DFT results

We ran DFT (r2SCAN) on Cr1 Se4 Ti2 (space group C2/m) and found that its maximum local magnetic moment is 3.44 μB, its saturation magnetisation μ_0M_s is 0.49 T and its absolute DOS spin polarization at EF is 88 %.

When ScCu4In (space group F-43m) is calculated with DFT (r2SCAN), the mass density is 7.97 g/cm³, the crystal binding energy relative to isolated atoms is 3.97 eV/atom and the D(EF) is 0.067 per eV per atom.

We ran r2SCAN+rVV10 on K3 Na1 Se8 Sn3 (space group P4/nbm) and found that its V/N is 30.0 A^3/atom.

We ran DFT (r2SCAN) on a (111) slab of Ag3 Mg1 Sn1 (space group Cmcm) and found that its vacuum work function is 4.12 eV.

We ran r2SCAN+rVV10 on La2 Si2 Sn1 (space group P4/mbm) and found that its shear elastic modulus is 31 GPa and its E is 81 GPa.

When K3 Si1 Te3 (space group C2/m) is calculated with AMSET without the carriers' screening of phonons (r2SCAN's bands fitted to HSE06's, with spin-orbit coupling), the μe (AMSET, 300 K) is 15 cm² V⁻¹ s⁻¹, the maximum n-type power factor at room temperature (AMSET) is 2.2 μW/(cm K²), the n-type Seebeck coefficient S (10¹⁹ cm⁻³, 300 K, AMSET) is -280 uV/K, the peak dimensionless figure of merit for electron carriers at room temperature with an assumed phonon thermal conductivity κph is 0.06, the AMSET-calculated n-type mobility at room temperature along the axis with the second-highest mobility is 12 cm² V⁻¹ s⁻¹ and the intrinsic electron–polar-phonon scattering rate at room temperature is 195.3 per ps.

When Pb1 Sc1 Zr1 (space group P4/nmm) is calculated with DFT (r2SCAN), the mass density is 7.80 g/cm³, the decomposition energy ΔEd (compound minus competing phases) is -22 meV atom⁻¹, the crystal binding energy relative to isolated atoms is 4.66 eV/atom and the D(EF) is 0.45 per eV per atom.

We ran DFT (r2SCAN) on a (012) slab of C2 Hf1 Zr2 (space group Fddd) and found that its vacuum work function is 3.14 eV.

We ran r2SCAN+rVV10 on Al1 Er6 Ga2 (space group Immm) and found that its second-highest principal plasma energy divided by the highest is 0.83, its solar absorptance αs (flat surface) is 44 %, its visible light transmission (VLT) at 10 nm film thickness is 29 %, its LSPR quality factor −ε′/ε″ (λ = 633 nm) is 0.21, its reflectance R at λ = 633 nm is 55 % and its reflectivity difference ΔR between polarisations at λ = 633 nm is 10 points.

When a (01-18) slab of Hg1 S1 Se1 Zn1 (space group R3m) is calculated with DFT (r2SCAN), the surface energy per unit area is 0.22 J/m2.

When Bi4 O7 (space group P-1) is calculated with DD-RSH-CAM with spin-orbit coupling, the theoretical excess of the smallest direct bandgap over the fundamental bandgap at the DD-RSH-CAM level is 0.08 eV.

We ran r2SCAN+rVV10 on CrPt5 (space group Cmmm) and found that its shear elastic modulus is 86 GPa and its E is 231 GPa.

We ran DFT (r2SCAN) on N2 Sc1 Zr1 (space group P4/mmm) and found that its mass density is 5.83 g/cm³, its decomposition energy ΔEd (compound minus competing phases) is -7 meV atom⁻¹, its crystal binding energy relative to isolated atoms is 6.92 eV/atom and its D(EF) is 0.21 per eV per atom.

When Mn3 Se6 Si2 (space group P-31c) (transition: Curie) is calculated with HSE06 fit to orders, the Curie-Weiss temperature from HSE06 energy mapping is -189 K.

We ran DFT (r2SCAN) on Ba1 O6 V2 (space group Pbcn) and found that its V/N is 13.4 A^3/atom.

When a (031) slab of Ca1 O6 Sn1 Ti2 (space group Amm2) is calculated with r2SCAN+rVV10, the surface energy per unit area is 1.24 J/m2.

We ran hybrid DFT (HSE06) on In3Ga5O12 (space group Ia-3d) and found that its theoretical minimum direct band gap is 3.41 eV, its mass density is 6.63 g/cm³ and its decomposition energy ΔEd (compound minus competing phases) is 63 meV atom⁻¹.

We ran DFT (r2SCAN) on a (201) slab of N2 Sc1 Ti2 (space group C2/m) and found that its vacuum work function is 2.70 eV.

We ran Boltzmann equation in PET-MAD, on a structure that the potential relaxed and DFT didn't on Cu1 Ga1 Te4 Zn2 (space group I-42m) (temperature: 300) and found that its off-diagonal fraction κOD/κL at room temperature (phonon Boltzmann transport, MLFF) is 0.72 %, its τ_4ph⁻¹/τ_tot⁻¹ for heat-carrying phonons at room temperature (machine-learned potential, Boltzmann equation) is 15.1 %, its thermal-conductivity-weighted median phonon mean free path at room temperature from the BTE with a machine-learning interatomic potential is 188.1 nm, its κL along a at room temperature (MLIP, BTE) is 12.51 W m⁻¹ K⁻¹, its κph,b (300 K, MLIP + BTE) is 12.51 W m⁻¹ K⁻¹ and its κL along c at room temperature (MLIP-BTE) is 13.24 W m⁻¹ K⁻¹.

We ran DFT (r2SCAN) on the (001) surface of Mo4N3 (space group Imm2) and found that its surface energy per unit area is 2.52 J/m2.

We ran r2SCAN's bands fitted to HSE06's (with spin-orbit coupling) on GeTe (space group Pnma) and found that its input bandgap (HSE06+SOC) is 0.57 eV.

We ran Boltzmann equation in r2SCAN on fergusonite YTaO4 (space group C2/c) and found that its off-diagonal fraction κOD/κL at room temperature (BTE, r2SCAN) is 7.09 %, its κL anisotropy (max/min) at room temperature from the r²SCAN phonon BTE is 1.48, its smallest principal value of the lattice thermal conductivity tensor at room temperature from the Boltzmann transport equation with r²SCAN is 4.37 W m⁻¹ K⁻¹, its average phonon broadening relative to mode frequency at room temperature from the BTE with the r2SCAN functional is 2.17 % and its r²SCAN-calculated mean κph at room temperature is 5.64 W m⁻¹ K⁻¹.

We ran DFT (r2SCAN) on Sb4 Sc5 Se1 (space group Immm) and found that its mass density is 5.37 g/cm³, its decomposition energy ΔEd (compound minus competing phases) is 10 meV atom⁻¹, its crystal binding energy relative to isolated atoms is 4.54 eV/atom and its D(EF) is 0.26 per eV per atom.

When palmierite-type Pb3V2O8 is calculated with hybrid DFT (HSE06), the V/N is 14.6 A^3/atom. As measured, Pb3V2O8 (R-3m) has a volume of 16.27 Å³/atom (diffraction).

When F6 Hf1 In2 (space group P-3m1) is calculated with HSE06+D3, the highest zone-centre vibrational wavenumber from HSE06, excluding the LO shift is 618 1/cm, the Raman scattering efficiency of the strongest peak above 50 cm⁻¹ (HSE06) is 7264.3 10⁻⁹ per cm and steradian, the integrated intensity of the strongest Raman mode normalized to the total spectral area, calculated with HSE06 is 95 %, the total Raman dS/dΩ (HSE06, non-LO modes with ω > 50 cm⁻¹) is 7656.7 10⁻⁹ per cm and steradian and the wavenumber of the most intense Raman band calculated with HSE06 is 84 1/cm.

We ran hybrid DFT (HSE06) on Ho2Te3 (space group Fddd) and found that its aa component of the lattice thermal conductivity tensor at room temperature (phonon Boltzmann equation, DFT-HSE06) is 1.97 W m⁻¹ K⁻¹, its κph,b (300 K, HSE06 BTE) is 2.25 W m⁻¹ K⁻¹, its κL,c (300 K, BTE, HSE06) is 2.04 W m⁻¹ K⁻¹, its κ-weighted median phonon MFP (HSE06, BTE, 300 K) is 67.5 nm, its κL,avg (300 K, isotopically pure, BTE, HSE06) is 2.09 W m⁻¹ K⁻¹ and its relative contribution of four-phonon processes to the scattering of heat-carrying modes at room temperature, from the Boltzmann transport equation with HSE06 is 5.5 %.

When a (10-17) slab of As2 Li4 Y1 (space group R-3m) is calculated with DFT (r2SCAN), the vacuum work function is 3.37 eV.

We ran r2SCAN+U on Ba1 Co2 O8 P2 (space group P-3) and found that its bulk modulus K is 78 GPa.

We ran DFT (r2SCAN) on Y2HfO5 (space group Cmcm) and found that its optical dielectric constant calculated with r2SCAN is 3.57.

We ran Boltzmann equation in r2SCAN on B2 Ca1 Ge1 O6 (space group R-3) and found that its off-diagonal fraction κOD/κL at room temperature (BTE, r2SCAN) is 2.15 %, its κL,max/κL,min (r2SCAN, 300 K) is 1.85, its minimum over directions of the r2SCAN lattice thermal conductivity (LTC) at room temperature is 8.37 W m⁻¹ K⁻¹, its mode-averaged phonon linewidth normalized by frequency at room temperature with the r2SCAN meta-GGA is 1.1 % and its κl,avg (300 K, phonon BTE, r2SCAN) is 13.09 W m⁻¹ K⁻¹.

When Ba2 Mn1 O2 Sb2 Zn2 (space group I4/mmm) is calculated with DFT (r2SCAN) (remark: the magnetic order is undecided), the net magnetic moment μ is 0.55 μB/atom.

We ran r2SCAN+rVV10 on Pt1 Sb1 Te1 (space group P213) and found that its mass density is 10.40 g/cm³, its decomposition energy ΔEd (compound minus competing phases) is 49 meV atom⁻¹, its crystal binding energy relative to isolated atoms is 4.24 eV/atom and its D(EF) is 0.43 per eV per atom.